yttrium monosilicide (YSi) [Cmcm]
functional: DFT (PBEsol)
elastic Debye temperature θ_D: 450.5 K

Ca5Ge3O11 [P-1], Ga at the Ge position (site 2 of 3), 1 in 6
functional: r²SCAN+D3(BJ)
energy of substitution: 2.40 eV

GeAsSe [C2/m]
functional: r²SCAN+D3(BJ)-ATM
cell volume per atom: 25.1 Å3/atom
expt.: GeAsSe (Pnna): volume 24.94 Å³/atom (diffraction)

TaCuGaAl [Pmmm], neutral antisite Ga on the Cu sublattice, 32-atom cell
functional: r2SCAN meta-GGA
average outward breathing displacement of the defect's nearest neighbours: 0.039 Å
maximum host-atom displacement Δr_max: 0.087 Å

TaCuGe [Pnma]
functional: PET-OMAD-S (machine-learned potential)
cell volume per atom: 14.4 Å3/atom

MgPb4S2Se3 [R3m]
functional: DFT (PBEsol)
heat of formation: -0.68 eV/atom

V2Al3 [C2/m], Ge at the Al position (14-fold site), 11.1% Ge
functional: r2SCAN meta-GGA
remark: doubtful: the average over energy may be far from the value at the Fermi level itself, and can even change the other way
mean density of states in a window of roughly ±0.4 eV centred on E_F: 0.428 states/eV per atom

HfTa5Mo4 [P4/mmm], (110) facet, 9.1 Å film
functional: MS-PBEl
mean density of states in a window of roughly ±0.2 eV centred on E_F: 0.801 states/eV per atom

Ag4CuNi4 [C2/m]
functional: EAM (force field)
S-wave velocity of the polycrystalline material: 1.787 km s⁻¹
elastic Debye temperature θ_D: 247.5 K

TiMo2 [I4/mmm], Zr at the Ti position, 1 in 9
functional: HSE06 hybrid DFT
remark: doubtful: it includes the strain energy of another functional's geometry
energy of substitution: 0.43 eV

B2 ruthenium aluminide [Pm-3m]
functional: WC
mean density of states in a window of roughly ±0.4 eV centred on E_F: 0.757 states/eV per atom

Ba6PtSb2 [P31m], Ge at the Sb position, 1 in 6
functional: MACE-MPA-0 (machine-learned potential)
energy of substitution: 1.26 eV

BaMg2AuSi [I4mm], Zn at the Au position, 1 in 5
functional: r²SCAN+SOC
mean density of states in a window of roughly ±0.4 eV centred on E_F: 0.391 states/eV per atom

Ta3WMn2 [P4/mmm], (110) surface, 8.7 Å film
functional: SOGGA
theoretical band gap E_g: 0.00 eV

NaLuSe2 [R-3m], (11-20) surface, 6.0 Å film
functional: DFT-LDA
theoretical minimum vertical band gap: 1.307 eV

Ir3Rh5Co8 [P3m1], Fe substituting for Co (site 8 of 8), 12.5% Fe
functional: DFT (PBEsol)
mean density of states in a window of roughly ±0.4 eV centred on E_F: 1.212 states/eV per atom
spin polarisation near the Fermi level: -19.11 %
net spin magnetic moment per cell: 15.68 μB
largest atomic spin magnetic moment: 2.663 μB

AlAsSiS [P3m1], 2D sheet, 3 layers
functional: rVV10
theoretical minimum vertical band gap: 1.433 eV

La6CN2O3 [C2/m]
functional: r²SCAN+D3(BJ)
mean density of states in a window of roughly ±0.4 eV centred on E_F: 0.244 states/eV per atom

Y3Zn2Ga [C2/m]
functional: HSE06 hybrid DFT
mean density of states in a window of roughly ±0.4 eV centred on E_F: 0.557 states/eV per atom

BaTeS3 [Pnma], (001) facet, 5.5 Å film
functional: HSE06 hybrid DFT
theoretical band gap E_g: 2.92 eV

scheelite-type scandium vanadate [I4_1/a], Ga at the vanadium position, 1 in 8
functional: r2SCAN meta-GGA
cell parameter a: 4.869 Å
c-axis lattice parameter: 10.60 Å
average distance from the dopant site to its 4 nearest neighbors: 1.854 Å
change in cell volume per atom: 0.566 %

SrMg5Zn2 [Immm], neutral vacant Zn site, 24-atom cell
functional: r2SCAN meta-GGA
mean density of states in a window of roughly ±0.4 eV centred on E_F: 0.459 states/eV per atom

Al5As3Se3 [Pm]
functional: mTASK
theoretical largest gap near E_F: 2.660 eV
theoretical energy of the lowest unoccupied state relative to the highest occupied state: 2.660 eV

Cd2Hg3Te5 [Imm2], (100) surface, 6.9 Å film
functional: BEEF-vdW
electron affinity (EA): 4.28 eV

W2Mo3S5Se5 [Cm], 2D sheet, 2 layers
functional: HSE06+D3(BJ)
remark: doubtful
ionization energy: 5.75 eV

beta-selenium dioxide [Pmc2_1], H at the O position (site 3 of 3), 1 in 16
functional: MS2
theoretical largest gap near E_F: 1.361 eV
theoretical energy of the lowest unoccupied state relative to the highest occupied state: 0.773 eV

Ti5AlPb2 [I4/mcm], (101) facet, 6.9 Å film
functional: r²SCAN+SOC
E_vac − E_F: 3.75 eV

W2MoN3 [P-6m2], B at the N position (next to 6 W), 1 in 12
functional: MS2
mean density of states in a window of roughly ±0.4 eV centred on E_F: 0.469 states/eV per atom

V2CS [R-3m], (11-20) facet, 7.6 Å film
functional: r2SCAN meta-GGA
mean density of states in a window of roughly ±0.2 eV centred on E_F: 0.845 states/eV per atom

Ba2Pd6GeAs [R-3m], neutral B interstitial, 30-atom cell, from the pure elements
functional: DFT (PBEsol)
formation enthalpy: 1.36 eV

Mo5Ag [C2/m]
functional: HISS
mean density of states in a window of roughly ±0.2 eV centred on E_F: 0.399 states/eV per atom

CaZnIn4 [Cmcm], (110) facet, 13.0 Å film
functional: DFT (PBEsol)
theoretical band gap E_g: 0.00 eV